First-principles data

Sc₆WO₁₂ [R3̄, rhombohedral]; DFT (r2SCAN); atomic volume: 11 Å³ per atom; vs lab value: volume 11.66 Å³/atom (diffraction)
K₂ZnP₂O₆ [P4̄2₁m, tetragonal]; DFT (r2SCAN); atomic volume: 15 Å³ per atom
Li₇Mg₂Ga₇O₁₆ [P2/m, monoclinic]; DFT (r2SCAN); atomic volume: 9 Å³ per atom
Ba3Ca3IrPt2 [P-62m]; DFT (r2SCAN); atomic volume: 30 Å³ per atom
Pt8In2Po [P4/mmm]; DFT (r2SCAN); atomic volume: 18 Å³ per atom
cubic K₂SnCl₆; r2SCAN+rVV10; atomic volume: 27 Å³ per atom; vs lab value: volume 27.45 Å³/atom (diffraction)
Ga₂SeS₂ [Imm2, orthorhombic]; r2SCAN+rVV10; atomic volume: 22 Å³ per atom
Rb₂Pt₃Tl₅ [Fmmm, orthorhombic]; DFT (r2SCAN); atomic volume: 29 Å³ per atom
ZnSO4 [Cmcm]; DFT (r2SCAN); atomic volume: 11 Å³ per atom; vs lab value: ZnSO4 (Pnma): volume 11.48 Å³/atom (diffraction)
MnP-type NiSi [Pnma, orthorhombic]; DFT (r2SCAN); atomic volume: 12 Å³ per atom; vs lab value: volume 12.15 Å³/atom (diffraction)
AgAuI₂ [Ibam, orthorhombic]; r2SCAN+rVV10; atomic volume: 32 Å³ per atom
Sc₃BTe [Pm3̄m, cubic]; r2SCAN+rVV10; atomic volume: 20 Å³ per atom
OsIr [Pmma]; DFT (r2SCAN); atomic volume: 14 Å³ per atom
LiMg₂InO₄ [Cmmm, orthorhombic]; DFT (r2SCAN); atomic volume: 10 Å³ per atom
LaIrGe3 [I4mm]; DFT (r2SCAN); atomic volume: 20 Å³ per atom
Ra₅Cl₂F₈ [I4/mmm, tetragonal]; DFT (r2SCAN); atomic volume: 23 Å³ per atom